Computed values

DFT-LDA run on S₅Se₃Sn₄ (P3m1, trigonal) finished: modulus of rigidity (Hill average) = 24.00 GPa, Young's modulus E in the Hill approximation = 59.84 GPa, stiffness matrix element C11 = 129.0 GPa, stiffness matrix element C12 = 34.90 GPa, stiffness matrix element C13 = 17.27 GPa
DFT-LDA run on HfN₃TiZr (P3̄m1, trigonal), P3̄m1-ordered, unlike-pair fraction 33% (remark: doubtful: it includes the strain energy of another functional's geometry) finished: relative energy E_rel (reference: P3m1 ordering) = 0.655 meV atom⁻¹
PET-OMat-S (machine-learned potential) run on CdTe (P6₃/mmc, hexagonal) finished: V/N = 29.3 Å^3/atom [experiment: CdTe (F-43m): volume = 34.01 Å³/atom (diffraction)]
DFT-LDA run on GeSn (I4̄m2, tetragonal) (remark: without LO-TO splitting) finished: top zone-centre optical mode = 153 1/cm
PET-MAD-S 1.6+D3(BJ) (machine-learned potential) run on InN₂Sc (R3̄m, rhombohedral), +2.4% strain applied along the [11̄00] axis (remark: without LO-TO splitting) finished: top zone-centre optical mode = 607 1/cm
DFT-LDA run on Ti3VSi8 (Amm2), -2.4% biaxial strain in the (001) plane finished: density of states within about 0.4 eV of the Fermi energy = 0.355 states/eV per atom, energy difference ΔE with respect to the unstrained lattice = 20.16 meV atom⁻¹, mean in-plane stress (negative in compression) = -10.46 GPa
WC run on Br₂ClTl₃ (P6̄m2, hexagonal) finished: CBM effective mass = 0.28 m₀
DFT-LDA run on GeNbS₈SiY (I4̄m2, tetragonal), (001)-plane biaxial strain: -1% finished: ε_⊥ (normal to the (001) plane) = 0.544 %
PET-OMat-S (machine-learned potential) run on CdNiSe₂ (R3m, rhombohedral), (0001)-plane biaxial strain: +0.8% finished: V/N = 24.0 Å^3/atom
DFT (PBE) run on CoPtSi (F4̄3m, cubic) finished: V/N = 14.0 Å^3/atom
DFT (PBE) run on BGa₂InP₄ (P3m1, trigonal), P3m1-ordered, unlike-pair fraction 40% finished: relative energy taking the P3m1 atomic ordering with 20% unlike-species pairs as zero = -0.859 meV atom⁻¹
DFT (PBE) run on KPb2PF2 (P-6m2), at 2 GPa finished: calculated band gap E_g = 0.47 eV
DFT (PBEsol) run on Mg4SSe3 (P-6m2) finished: low-frequency dielectric constant = 13.9
DFT (PBEsol) run on inverse perovskite BaF₃Li, strained +4.5% in shear between [110] and [001] finished: min. optical phonon freq. at Γ (imag. as negative) = 110.4 1/cm, mean clamped-ion dielectric constant = 2.683, long-wavelength index of refraction (isotropic average) = 1.638 [experiment: unstrained BaF3Li (Pm-3m): refractive index = 1.544 (powder, at 589 nm, grain immersion)]
DFT (PBE) run on YCo4Ge6 (I-42m) finished: E_form = -0.39 eV/atom
DFT (PBEsol) run on anti-CdI2-type OTi₂ (P3̄m1, trigonal), at p = 2 GPa finished: density of states within about 0.2 eV of the Fermi energy = 0.359 states/eV per atom, average Fermi velocity = 3.683 10⁵ m/s, direction-averaged Drude plasma frequency = 3.647 eV, basal-plane Drude plasma energy ħω_p = 2.986 eV, Drude plasma energy ħω_p along the c axis = 4.698 eV, ρ × λ (directional average) = 16.20 10⁻¹⁶ Ω m²
DFT (r2SCAN) run on MgP₂Si (P3m1, trigonal) finished: min. optical phonon freq. at Γ (imag. as negative) = 86.40 1/cm
DFT (PBEsol) run on NbV4Si3 (I4/mcm), +1.2% biaxial strain in the (001) plane finished: V/N = 13.6 Å^3/atom
GLLB-SC run on S₄Se₂W₃, 2D sheet, +4.5% equibiaxial in-plane strain finished: calculated min. direct gap = 1.667 eV
DFT (PBE) run on Si₄Ti₃Zr (Pm, monoclinic), -3% strain applied along the [010] axis finished: density of states within about 0.2 eV of the Fermi energy = 0.335 states/eV per atom, energy difference ΔE with respect to the unstrained lattice = 9.461 meV atom⁻¹, uniaxial stress (+ tensile, − compressive) = -6.036 GPa
AM05 run on HfN (Fm-3m), at 9 GPa (remark: without LO-TO splitting) finished: top zone-centre optical mode = 525 1/cm
DFT (PBE) run on KSnS2 (R-3m), +3% uniaxial strain along [0001] finished: V/N = 27.0 Å^3/atom [experiment: unstrained KSnS2 (R-3m): volume = 24.89 Å³/atom (diffraction)]
DFT (PBEsol) run on SeTeZn₂ (P3m1, trigonal) finished: V/N = 25.2 Å^3/atom
DFT (PBEsol) run on O₄SnZn₃ (P4/mmm, tetragonal) (remark: without LO-TO splitting) finished: top zone-centre optical mode = 517 1/cm
DFT (PBE) run on CdSe (P63/mmc) finished: V/N = 23.9 Å^3/atom [experiment: CdSe (P63mc): volume = 28.05 Å³/atom (diffraction)]
PET-OMAD-S (machine-learned potential) run on AuBa₂SbTe₄ (Pmmm, orthorhombic) finished: E_form = -0.64 eV/atom
RPBE run on BiCu₆Ga (P6̄m2, hexagonal) finished: density of states within about 0.2 eV of the Fermi energy = 0.307 states/eV per atom
DFT (PBE) run on Al2AsSb (R3m) finished: V/N = 26.8 Å^3/atom
rev-vdW-DF2 run on CdI2-type HfSe₂, (0001)-plane biaxial strain: -1.5% finished: calculated min. direct gap = 1.339 eV [experiment: unstrained HfSe2 (1T, P-3m1): smallest direct gap = 2.02 eV (reflectivity)]
PET-OMat-S (machine-learned potential) run on CSi₃ (P3m1, trigonal) (remark: without LO-TO splitting) finished: top zone-centre optical mode = 686 1/cm
DFT (PBEsol) run on Co₃Nb₂Pt₃ (P4̄m2, tetragonal) finished: E_form = -0.43 eV/atom
MACE-MPA-0 (machine-learned potential) run on Nb2MnFe (P4/mmm) finished: K_0 = 208 GPa